indium(II) telluride [P6<sub>3</sub>/mmc, No. 194], ε<sub>biax</sub> = -3.6% in the (0001) plane / PBE+D3(BJ) / volume 33.4 Å³/atom; vs lab value: unstrained InTe (Fm-3m): volume = 29.22 Å³/atom (diffraction)
YFe<sub>2</sub> [P6<sub>3</sub>/mmc, No. 194], ε<sub>biax</sub> = +0.75% in the (0001) plane / SevenNet-l3i5 (machine-learned potential) / volume 16.4 Å³/atom
NbZr<sub>3</sub>O<sub>8</sub> [I4/mmm, No. 139], under 3 GPa pressure / PBE / volume 10.9 Å³/atom
tetragonal silver gallium disulfide, relaxed from I-42d / PET-OMAD-S (machine-learned potential) / volume 21.0 Å³/atom; vs lab value: volume = 21.30 Å³/atom (diffraction)